formula	space group	experiment	theory	volume [Å³ per atom]
Pd3Ga7	Im-3m	-	r²SCAN	16.9
Cu15Ni2Y2	R-3m, rhombohedral	-	r²SCAN	13.2
GaNiTb2	Amm2, orthorhombic	-	r²SCAN	22.0
2H-BaMnO3	P63/mmc, hexagonal	volume = 13.54 Å³/atom (diffraction)	r²SCAN+U	13.7
antiperovskite Sc3InN	Pm-3m	volume = 17.60 Å³/atom (diffraction)	GGA-PBEsol	17.2
BaMnO6Te	P312, trigonal	-	r²SCAN	14.6
Ac2HgZn	Fm-3m	-	r²SCAN	31.4
cubic FeO3Sr	-	-	BEEF-vdW	11.6